SiGe [P-6m2], +2.4% shear strain between [0001] and [11-20] by r²SCAN (remark: without LO-TO splitting) => highest optical phonon frequency at Γ 467 cm^-1 [experimental value: Si0.5Ge0.5 (diamond-type random alloy, Fd-3m): highest zone-centre phonon 490 cm⁻¹ (film, 300 K, Raman scattering)]
YNbS4 (yttrium niobium sulfide) [P2/c] by r²SCAN => frequency of the lowest Γ-point optical mode (negative values denote imaginary frequencies) 86.37 cm^-1
CsRbHgF6 (cesium rubidium mercury fluoride) [P3m1] by mTASK (remark: doubtful: the average over energy may be far from the value at the Fermi level itself, and can even change the other way) => DOS within ~0.2 eV of E_F 1.135 states/eV per atom
Ag2Zn2TeO6 [C2/m] by GGA-PBEsol => formation energy -0.93 eV/atom
InSb3STeSe4 [Cm] by optB88-vdW (remark: doubtful: it includes the strain energy of another functional's geometry) => alloy formation enthalpy from the Cm parent compounds InSb3STe5 and InSb3SSe5 -0.803 meV atom⁻¹
Pd-Ni-Ga compound PdNiGa [P4/nmm] by PET-OMat-S (machine-learned potential) => formation energy -0.44 eV/atom
Pd-Pt-Ag compound Pd3Pt3Ag2 [C2/m] by r²SCAN+D3(BJ)-ATM => calculated E_g 0.00 eV
ReIr5 [Cmmm] by HSE => K_0 397 GPa
Ti-W-Cu compound Ti2WCu [Fm-3m] by HSE => V/N 15.0 Å³/atom
Ni-Cu compound NiCu [P-6m2] by r²SCAN => ρ 9.338 g/cm³, average distance from each atom to its closest neighbor 2.470 Å, a-axis lattice constant 2.470 Å, c-axis lattice parameter 4.112 Å, average Ni-site bond length (12 nearest neighbors) 2.486 Å
Ag-Bi compound Ag3Bi [Pmmn] by GGA-PBEsol => V/N 19.8 Å³/atom
Sc3InN4 (scandium indium nitride) [Pm-3m], at 5 GPa by HSE12s => calculated E_g 1.49 eV
Y3PBi2 [P-3m1] by HSE => formation energy -1.34 eV/atom
NaLi2H3I2ClBr3 [P1] by r²SCAN => V/N 27.8 Å³/atom
Ti2GeAsTe2 [P-4m2], on the lattice of Ti2SiAsTe2 by rVV10 (remark: without LO-TO splitting) => highest optical phonon frequency at Γ 289 cm^-1
Sn2SSeTe2 [P3m1] by optB86b-vdW => DOS within ~0.2 eV of E_F 0.359 states/eV per atom